{"formula": "FeSnIrO6", "sg": "P-31c", "xc": "HSE06", "calculated min. direct gap [eV]": 0.88}
{"formula": "CdPbF₆", "sg": "R3̄, rhombohedral", "xc": "HSE06", "calculated min. direct gap [eV]": 4.30, "calculated band gap including spin-orbit coupling [eV]": 4.30, "calculated lowest direct energy gap with spin–orbit effects [eV]": 4.30}
{"formula": "magnesium cobalt hydride (Mg₂CoH₅)", "sg": "I4mm, tetragonal", "xc": "r2SCAN", "calculated min. direct gap [eV]": 1.59}
{"formula": "Ba₄H₄ICl₃", "sg": "P4mm, tetragonal", "xc": "HSE06", "calculated min. direct gap [eV]": 4.14, "calculated band gap including spin-orbit coupling [eV]": 4.10, "calculated lowest direct energy gap with spin–orbit effects [eV]": 4.10}
{"formula": "PaAg₂Na₂Te₄", "sg": "C2/m, monoclinic", "xc": "HSE06", "calculated min. direct gap [eV]": 1.15}
{"formula": "TiCaN₂", "sg": "P4/nmm, tetragonal", "xc": "HSE06", "calculated min. direct gap [eV]": 1.94, "calculated band gap including spin-orbit coupling [eV]": 1.92}
{"formula": "C₈H₅ClN₂O", "sg": "P2₁/c, monoclinic", "xc": "HSE06", "calculated min. direct gap [eV]": 3.21, "calculated band gap including spin-orbit coupling [eV]": 3.21}
{"formula": "BaHgBr6", "sg": "P2/m", "xc": "HSE06", "calculated min. direct gap [eV]": 2.74, "calculated band gap including spin-orbit coupling [eV]": 2.43, "calculated lowest direct energy gap with spin–orbit effects [eV]": 2.70}
{"formula": "C₃H₇O₂N", "sg": "P1̄, triclinic", "xc": "HSE06", "calculated min. direct gap [eV]": 7.57, "calculated band gap including spin-orbit coupling [eV]": 7.51}
{"formula": "barium tellurate (BaTeO₄)", "sg": "P2₁/c, monoclinic", "xc": "GW (G0W0 from r2SCAN)", "calculated min. direct gap [eV]": 5.15, "spectral weight of the quasiparticle peak at the VBM": 0.77, "Z_CBM": 0.83, "calculated band gap including spin-orbit coupling [eV]": 5.15, "calculated lowest direct energy gap with spin–orbit effects [eV]": 5.15}
{"formula": "holmium orthoferrite perovskite", "xc": "HSE06", "remark": "4f levels left out", "calculated min. direct gap [eV]": 3.65, "experiment": "band gap 2.07 eV (orthorhombic GdFeO3-type perovskite, powder, 300 K, UV-Vis-NIR absorption)"}
{"formula": "HfCuNaSe₂S", "sg": "Cmcm, orthorhombic", "xc": "HSE06", "calculated min. direct gap [eV]": 1.33, "calculated band gap including spin-orbit coupling [eV]": 1.19, "calculated lowest direct energy gap with spin–orbit effects [eV]": 1.30}
{"formula": "RbHB₂P₂O₉", "sg": "P2₁/c, monoclinic", "xc": "HSE06", "calculated min. direct gap [eV]": 7.78, "calculated band gap including spin-orbit coupling [eV]": 7.78}
{"formula": "Y₆Sr₇SF₃₀", "sg": "R3̄, rhombohedral", "xc": "r2SCAN", "calculated min. direct gap [eV]": 5.89}
{"formula": "ReO₃Cl", "sg": "P2₁/c, monoclinic", "xc": "HSE06", "calculated min. direct gap [eV]": 5.16, "calculated band gap including spin-orbit coupling [eV]": 5.02, "calculated lowest direct energy gap with spin–orbit effects [eV]": 5.08}
{"formula": "PdSrBr₅", "sg": "C2/c, monoclinic", "xc": "HSE06", "calculated min. direct gap [eV]": 1.10}
{"formula": "C₉H₉NO₂S", "sg": "P1̄, triclinic", "xc": "HSE06", "calculated min. direct gap [eV]": 5.22, "calculated band gap including spin-orbit coupling [eV]": 5.22}
{"formula": "PuLa₂Rb₂O₆", "sg": "C2/m, monoclinic", "xc": "HSE06", "calculated min. direct gap [eV]": 3.25}
{"formula": "PaK₃Ge₂Te₆", "sg": "C2/m, monoclinic", "xc": "HSE06", "calculated min. direct gap [eV]": 1.89, "calculated band gap including spin-orbit coupling [eV]": 1.68, "calculated lowest direct energy gap with spin–orbit effects [eV]": 1.74}
{"formula": "CaY2S4", "sg": "Fd-3m", "xc": "HSE06", "calculated min. direct gap [eV]": 3.51, "calculated band gap including spin-orbit coupling [eV]": 3.48}
{"formula": "C₁₆H₆O₁₀Ti₂", "sg": "I4₁22, tetragonal", "xc": "HSE06", "calculated min. direct gap [eV]": 3.43, "calculated band gap including spin-orbit coupling [eV]": 3.43}
{"formula": "Pu₂LuO₄", "sg": "Fd3̄m, cubic", "xc": "HSE06", "calculated min. direct gap [eV]": 0.14}
{"formula": "Cs2AcPuO6", "sg": "Fm-3m", "xc": "r2SCAN+U", "calculated min. direct gap [eV]": 2.06, "calculated band gap including spin-orbit coupling [eV]": 1.48}
{"formula": "Mn₂Cd₃Te₅", "sg": "I4̄m2, tetragonal", "xc": "r2SCAN+rVV10", "calculated min. direct gap [eV]": 1.82, "calculated band gap including spin-orbit coupling [eV]": 1.62}
{"formula": "CsAgPbF6", "sg": "P312", "xc": "r2SCAN", "calculated min. direct gap [eV]": 1.66, "calculated band gap including spin-orbit coupling [eV]": 1.58}
{"formula": "Al₂GeO₄", "sg": "Ama2, orthorhombic", "xc": "GW (G0W0 from r2SCAN)", "calculated min. direct gap [eV]": 6.88, "spectral weight of the quasiparticle peak at the VBM": 0.80, "Z_CBM": 0.83, "calculated band gap including spin-orbit coupling [eV]": 6.78, "calculated lowest direct energy gap with spin–orbit effects [eV]": 6.88}
{"formula": "PbFe2V2O8F2", "sg": "C2/m", "xc": "HSE06", "calculated min. direct gap [eV]": 3.13, "calculated band gap including spin-orbit coupling [eV]": 3.11}
{"formula": "RaMn(CO3)F2", "sg": "P63/m", "xc": "HSE06", "calculated min. direct gap [eV]": 5.55, "calculated band gap including spin-orbit coupling [eV]": 5.50}
{"formula": "C₁₂H₁₂O₃SeW", "sg": "P1̄, triclinic", "xc": "r2SCAN+rVV10", "calculated min. direct gap [eV]": 2.24, "calculated band gap including spin-orbit coupling [eV]": 2.21}
{"formula": "EuBi(PO4)2", "sg": "I-4m2", "xc": "r2SCAN", "calculated min. direct gap [eV]": 0.46, "calculated band gap including spin-orbit coupling [eV]": 0.36}
{"formula": "VNiO₄", "sg": "C2/m, monoclinic", "xc": "HSE06", "calculated min. direct gap [eV]": 1.71}
{"formula": "C10H9NO", "sg": "P21", "xc": "HSE06", "calculated min. direct gap [eV]": 4.27, "calculated band gap including spin-orbit coupling [eV]": 4.27}